Calculated properties

PbB2SnO6 in R-3 by MACE-MPA-0 (machine-learned potential) => volume 12.5 Å³ per atom
Al2GaN3 in Cm by GGA-PBEsol => volume 10.8 Å³ per atom
AgLaNb2O7 in I-4m2 by SevenNet-l3i5 (machine-learned potential) => volume 15.3 Å³ per atom; vs expt.: AgLaNb2O7 (I41/acd): volume = 14.63 Å³/atom (diffraction)
InGa3O6 in Cm, +3% biaxial strain in the (010) plane by GGA-PBE => volume 12.4 Å³ per atom
O4TaY in P-4m2, at 4.5 GPa by GGA-PBEsol => volume 11.0 Å³ per atom; vs expt.: O4TaY (P2/c) at ambient pressure: volume = 12.25 Å³/atom (diffraction)
AsBrSn2 in Amm2, at 1.5 GPa by LDA => volume 24.7 Å³ per atom
Al4SSe2Te in P3m1 by PBE+D3(BJ) => volume 25.1 Å³ per atom
BCMnSc in P4mm by GGA-PBEsol => volume 10.7 Å³ per atom
MnCoTe in F-43m by revTPSS => volume 16.0 Å³ per atom
NiSi2 in I4/mcm, ε_biax = +0.8% in the (001) plane by LDA => volume 12.0 Å³ per atom; vs expt.: unstrained NiSi2 (Fm-3m): volume = 13.17 Å³/atom (diffraction)
AsMnPt in F-43m by GGA-PBE => volume 18.3 Å³ per atom
CuSn in P6/mmm, -1.2% biaxial strain in the (0001) plane by r2SCAN+rVV10 => volume 18.8 Å³ per atom; vs expt.: unstrained CuSn (P63/mmc): volume = 19.33 Å³/atom (diffraction)